First-principles data

When Hf2Ni9Sn in P4/mmm is calculated with DFT (PBEsol), the bulk elastic modulus is 198 GPa.
When Fe4CoB2P in I4/mcm is calculated with r2SCAN meta-GGA, the total magnetic moment per atom is 1.17 μ_B/atom. Experimentally, Fe4CoB2P (alloy, tetragonal Cr5B3 type, I4/mcm) has a saturation moment per atom of 0.8387 μB (5 K, SQUID magnetometry).
We ran r2SCAN meta-GGA on dimagnesium silicate (Mg2SiO4) in Imm2 and found that its heat of formation is -2.83 eV per atom. As measured, Mg2SiO4 (forsterite, Pnma) has a formation enthalpy of -520.4 kcal/mol (298 K).
When In2MoO5 in P21/c is calculated with HSE06 hybrid DFT, the calculated min. direct gap is 0.97 eV and the theoretical density is 7.08 g/cc.
When boron nitride (BN) in P63/mmc is calculated with r2SCAN meta-GGA, the theoretical density is 2.21 g/cc, the E_compound − E_competing phases is -1220 meV per atom and the atomization energy per atom is 6.87 eV per atom. In experiments on it, the density is 2.28 g/cm³ (h-BN, 298 K) and the cohesive energy is 6.6 eV per atom (hexagonal).
We ran r2SCAN meta-GGA on calcium dicarbide (CaC2) in R-3m and found that its theoretical density is 2.53 g/cc, its E_compound − E_competing phases is 403 meV per atom, its atomization energy per atom is 5.60 eV per atom and its Fermi-level density of states is 0.23 per eV per atom. Experiment gives CaC2 (triclinic) a density of 2.2 g/cm³ (pycnometric).
When chalcopyrite CuAlSe2 in I-42d is calculated with r2SCAN meta-GGA, the total magnetic moment per atom is 0.00 μ_B/atom.
We ran r2SCAN meta-GGA on CaPd4Ga3 in P63/mmc and found that its theoretical density is 8.39 g/cc, its E_compound − E_competing phases is 81 meV per atom, its atomization energy per atom is 4.07 eV per atom and its Fermi-level density of states is 0.42 per eV per atom.
When Co2Au2O5 in P-1 is calculated with r2SCAN+U, the heat of formation is -0.64 eV per atom.
When Co2Ni4Si3 in Pnma is calculated with r2SCAN meta-GGA, the α_V/3 at 300 K (r2SCAN, full QHA) is 11.2 ppm/K, the proportion of the positive part of the thermal expansion coefficient α at 300 K cancelled by phonons with Grüneisen parameter γ < 0, from the r2SCAN functional is 0.00 %, the r²SCAN coefficient of thermal expansion along the direction of lowest expansion at 300 K is 9.7 ppm/K and the maximum coefficient of linear thermal expansion in any direction at 300 K (r2SCAN) is 12.1 ppm/K.
When Sc2SbAs in P63/mmc is calculated with r2SCAN meta-GGA, the cell volume per atom is 23.0 Å³/atom.
When La2CoTiS5 in P21/m is calculated with r2SCAN+rVV10, the highest magnetic moment on any atom is 1.75 μ_B and the saturation magnetization is 0.00 T.
We ran r2SCAN meta-GGA on Y2TaO5 in Cm and found that its theoretical density is 6.64 g/cc, its E_compound − E_competing phases is 83 meV per atom and its atomization energy per atom is 7.32 eV per atom.
We ran a test of r2SCAN+U's magnetic order (no splitting calculated) on Rb2CrCl5·H2O in Pnma (remark: not an altermagnet, but too close in energy to one to be ranked) and found that its mean AM spin splitting at the HSE06 level is 0.000 eV.
When Be2AlO2N in P3m1 is calculated with r2SCAN meta-GGA, the theoretical density is 3.40 g/cc, the E_compound − E_competing phases is 89 meV per atom and the atomization energy per atom is 6.05 eV per atom.
We ran r2SCAN+U on diindium trioxide (In2O3) in R-3 (NM calculation) and found that its calculated min. direct gap is 1.64 eV. In the lab, In2O3 (cubic, Ia-3) shows a band gap of 2.8 eV (direct).
When Ti5Ta4N7 in R-3m is calculated with r2SCAN meta-GGA, the bulk elastic modulus is 293 GPa.
We ran r2SCAN meta-GGA on CuIn2Ge2N5 in R-3m and found that its calculated energy gap is 0.00 eV.
When BaTi2O4 in Immm is calculated with r2SCAN+U, the heat of formation is -3.04 eV per atom.
We ran r2SCAN+rVV10 on InHfPSe6 in P6322 and found that its total magnetic moment per atom is 0.00 μ_B/atom.
When ReSi18N30H11 in P1 is calculated with HSE06 hybrid DFT, the calculated energy gap is 3.84 eV.
When HfTi5Cr6Ge6 in P21/m is calculated with r2SCAN meta-GGA, the highest magnetic moment on any atom is 2.74 μ_B, the saturation magnetization is 0.00 T and the spin polarization ratio at the Fermi energy (absolute value) is 0.00 %.
We ran r2SCAN meta-GGA on La2Tc2O7 in Fd-3m and found that its bulk elastic modulus is 189 GPa.
When Yb2MnFeO6 in P21/c is calculated with r2SCAN meta-GGA (remark: the magnetic order is undecided), the total magnetic moment per atom is 0.20 μ_B/atom.